DFT results

[r²SCAN] Ru16Si15Sb (Fm-3m), (211) surface: γ_surf = 1.69 J/m²
[r2SCAN+U] Ni2SiO4 spinel: formation energy = -2.05 eV/atom; vs measured: formation enthalpy -1390 kJ/mol (powder, 298.15 K)
[the study of doping limits (r2SCAN, against HSE06's band edges)] monoclinic Ba2GeAs2 (P21/c, monoclinic): n-type Fermi-level limit below EC = -0.41 eV, p-type Fermi-level pinning energy above the valence-band maximum = -0.54 eV, lower of the n-type and p-type doping limits = -0.54 eV
[B3LYP] triclinic Ca7Zn24PtO32 (P1, triclinic): magnetization M = 0.03 μB/atom